{"formula": "MoMnC", "sg": "Pmn21", "case": "double counting: fixed, bands: r2scan, kelvin: 600", "xc": "r2SCAN+DMFT at 600 K with a fixed double counting, paramagnetic", "paramagnet's gap by DMFT [eV]": 0.0, "lasting local moment by DMFT [μB]": 1.58, "instantaneous local moment by DMFT [μB]": 2.48}
{"formula": "Ag1 Sb1 Se1(100) surface", "sg": "No. 14", "xc": "r2SCAN+rVV10", "surface energy [J/m²]": 0.39}
{"formula": "MgBO2F", "sg": "Pca21", "xc": "G0W0 from r2SCAN, before the exciton", "calculated band gap by G0W0, before the exciton [eV]": 9.82}
{"formula": "rhodium gallium boride Rh2GaB", "sg": "No. 164", "xc": "r2SCAN meta-GGA", "formation energy [eV per atom]": -0.46}
{"formula": "strontium zirconium niobium nitride SrZr2NbN5", "sg": "No. 63", "xc": "r2SCAN meta-GGA", "formation energy [eV per atom]": -1.50}
{"formula": "Ba2 Fe1 Mn1 O12 Sr2 Ta1 W1", "sg": "No. 81", "xc": "r2SCAN meta-GGA", "largest atomic moment [μB]": 3.95, "magnetisation [T]": 0.00, "lead of parallel spins over the best other order [meV per magnetic atom]": -16}
{"formula": "calcium metaborate(II)", "case": "(010)-oriented surface", "xc": "r2SCAN meta-GGA", "surface energy [J/m²]": 0.44}
{"formula": "copper vanadium oxide CuVO4", "sg": "No. 74", "case": "NSP calculation", "xc": "r2SCAN+U", "volume [Å³ per atom]": 10.9}
{"formula": "Cu1 S4 Sb1 Ti1", "sg": "No. 11", "xc": "r2SCAN+rVV10", "volume [Å³ per atom]": 21.0}
{"formula": "rhenium rhodium phosphide ReRhP2", "sg": "No. 11", "xc": "r2SCAN+rVV10", "density [g/cm³]": 10.59, "cohesive energy [eV/atom]": 5.79, "states at Fermi level [per eV per atom]": 0.235}
{"formula": "Al3 F7 O1", "sg": "No. 146", "xc": "r2SCAN meta-GGA", "formation energy [eV per atom]": -3.63}
{"formula": "intermetallic HoNiPb5", "sg": "No. 63", "xc": "r2SCAN meta-GGA", "remark": "4f moments left out", "net magnetic moment [μB per atom]": 0.00}
{"formula": "iron cobalt boride FeCoB", "sg": "No. 69", "case": "(011)-oriented surface", "xc": "GGA-PBEsol", "surface energy [J/m²]": 3.14}
{"formula": "ZrTiCr2SnGe", "sg": "Pmc21", "case": "u: 4.1, j: 0.6, double counting: fixed, bands: pbesol, kelvin: 600", "xc": "PBEsol+DMFT at 600 K with U = 4.1 eV, J = 0.6 eV and a fixed double counting", "magnetic ions' share of the states at the poorer edge of the gap by DMFT, taken as 0 if there is no gap or a wide band sets it [%]": 0.00}
{"formula": "zinc nickel oxide ZnNi3O4", "sg": "No. 123", "xc": "r2SCAN+U", "density [g/cm³]": 6.82, "energy above competing phases [meV/atom]": 27}
{"formula": "Cd5 Fe1 Mg2 O16 Sn4", "sg": "No. 3", "xc": "r2SCAN+U", "formation energy [eV per atom]": -1.88}
{"formula": "iron oxide Fe11O16", "sg": "No. 36", "xc": "r2SCAN+U", "largest atomic moment [μB]": 3.91, "magnetisation [T]": 0.56, "lead of parallel spins over the best other order [meV per magnetic atom]": -218}
{"formula": "intermetallic Cs3Hg2SnBi(10-3) surface", "sg": "No. 11", "xc": "r2SCAN meta-GGA", "surface energy [J/m²]": 0.15}
{"formula": "manganese nickel zinc germanide MnNiZn2Ge2", "sg": "No. 115", "xc": "r2SCAN meta-GGA", "density [g/cm³]": 7.38, "cohesive energy [eV/atom]": 3.22, "states at Fermi level [per eV per atom]": 0.265}
{"formula": "Ca2La3Ge5", "sg": "P21/c", "xc": "PET-MAD, harmonic, on a structure that the potential relaxed and DFT didn't", "lowest optical phonon at Γ (negative if imaginary) by a learned potential [cm⁻¹]": 40, "highest phonon at Γ without the LO shift by a learned potential [cm⁻¹]": 219, "lowest phonon among the waves that double the cell (negative if imaginary) by a learned potential [cm⁻¹]": 24, "most imaginary phonon (negative, or 0 if there is none) by a learned potential [cm⁻¹]": 0, "top of the phonon spectrum by a learned potential [cm⁻¹]": 220, "mean phonon frequency by a learned potential [cm⁻¹]": 122}
{"formula": "intermetallic Mn2Al9", "sg": "No. 14", "case": "double counting: fixed, bands: pbesol, kelvin: 600", "xc": "PBEsol+DMFT at 600 K with a fixed double counting, paramagnetic", "paramagnet's gap by DMFT [eV]": 0.0, "mass enhancement by DMFT": 1.32, "electronic heat capacity coefficient γ by DMFT, per formula unit [mJ/(mol K²)]": 17.7, "paramagnet's largest lasting local moment along one axis by DMFT [μB]": 0.46, "largest instantaneous local moment along one axis by DMFT [μB]": 1.97}
{"formula": "titanium indium nitride Ti2InN", "sg": "No. 194", "xc": "HSE06 hybrid DFT", "volume [Å³ per atom]": 14.1}
{"formula": "cuprous ferrite (CuFeO2)", "sg": "No. 119", "xc": "HSE06 hybrid DFT", "volume [Å³ per atom]": 14.3, "experiment": "CuFeO2 (R-3m): volume 11.41 Å³/atom (diffraction)"}
{"formula": "beryllium scandium nitride Be3ScN3", "sg": "No. 194", "xc": "r2SCAN meta-GGA", "shear modulus [GPa]": 176, "Young's modulus [GPa]": 414}